Computed values

monoclinic TlLu(PO4)2 (C2/m) (compare: mixture) was studied in DFT (PBE), where its DFT-PBE atomic volume equals 13.83 Å³ per atom and its formation energy (DFT-PBE) equals -2.236 eV/atom.
Within DFT (PBE), tetragonal CaSe·2H2O (P4mm) (compare: mixture) is found to have a DFT-PBE atomic volume of 11.50 Å³ per atom and a formation energy (DFT-PBE) of -1.214 eV/atom.
Within DFT (PBE), LiTlO2 (I41/amd) (compare: structure) is found to have a DFT-PBE atomic volume of 12.48 Å³ per atom and a formation energy (DFT-PBE) of -1.080 eV/atom.
C15 CaNi2 (Fd-3m) (compare: unasked) was studied in DFT (PBE), where its DFT-PBE atomic volume equals 15.53 Å³ per atom, its formation energy (DFT-PBE) equals -0.191 eV/atom and its maximum atomic magnetic moment (PBE) equals 0.00 Bohr magnetons.
Within DFT (PBE), rhombohedral Y2RuZn3 (R-3m) (compare: mixture) is found to have a DFT-PBE atomic volume of 18.52 Å³ per atom and a formation energy (DFT-PBE) of -0.383 eV/atom.
BaMnON (P4/nmm) (compare: mixture) was studied in DFT (PBE), where its DFT-PBE atomic volume equals 15.07 Å³ per atom, its formation energy (DFT-PBE) equals -1.352 eV/atom and its maximum atomic magnetic moment (PBE) equals 2.98 Bohr magnetons.
PbHfO3 (R3c) (compare: mixture) was studied in DFT (PBE), where its DFT-PBE atomic volume equals 14.57 Å³ per atom and its formation energy (DFT-PBE) equals -2.506 eV/atom. Measurements on PbHfO3 (Pbam) find a volume of 13.97 Å³/atom (diffraction).
Within DFT (PBE), orthorhombic TaRhP (Pnma) (compare: mixture) is found to have a DFT-PBE atomic volume of 14.30 Å³ per atom and a formation energy (DFT-PBE) of -0.809 eV/atom.
Within DFT (PBE), hexagonal Th5Si3N (P63/mcm) (compare: mixture) is found to have a DFT-PBE atomic volume of 23.67 Å³ per atom and a formation energy (DFT-PBE) of -0.823 eV/atom.
Zr2AlN MAX phase (compare: mixture) was studied in DFT (PBE), where its DFT-PBE atomic volume equals 16.51 Å³ per atom and its formation energy (DFT-PBE) equals -1.100 eV/atom.
Within DFT (PBE), triclinic Cd(OH)Cl·4H2O (P1) (compare: mixture) is found to have a DFT-PBE atomic volume of 10.49 Å³ per atom and a formation energy (DFT-PBE) of -1.020 eV/atom.
rhombohedral GdTa4C5 (R-3m) (compare: mixture) was studied in DFT (PBE), where its DFT-PBE atomic volume equals 12.02 Å³ per atom, its formation energy (DFT-PBE) equals -0.534 eV/atom and its maximum atomic magnetic moment (PBE) equals 6.81 Bohr magnetons.
tetragonal Fr2GeRnF6 (I4/mmm) (compare: mixture) was studied in DFT (PBE), where its DFT-PBE atomic volume equals 26.30 Å³ per atom and its formation energy (DFT-PBE) equals -2.411 eV/atom.
Fe2P-type HfO2 (compare: structure) was studied in DFT (PBE), where its DFT-PBE atomic volume equals 10.01 Å³ per atom and its formation energy (DFT-PBE) equals -3.287 eV/atom. In the lab, HfO2 (P21/c) shows a volume of 11.53 Å³/atom (diffraction). In the lab, HfO2 (phase not stated) shows a formation enthalpy of -271.5 kcal/mol, or -3.924 eV/atom (298 K).
hexagonal YPt2Pb (P63/mmc) (compare: mixture) was studied in DFT (PBE), where its DFT-PBE atomic volume equals 21.55 Å³ per atom and its formation energy (DFT-PBE) equals -0.762 eV/atom.
rhombohedral WTe2 (R-3m) (compare: structure) was studied in DFT (PBE), where its DFT-PBE atomic volume equals 29.37 Å³ per atom and its formation energy (DFT-PBE) equals -0.067 eV/atom. Experimentally, WTe2 (Pmn21) has a formation enthalpy of -38 kJ/mol (single crystal, 298.15 K, fluorine combustion calorimetry).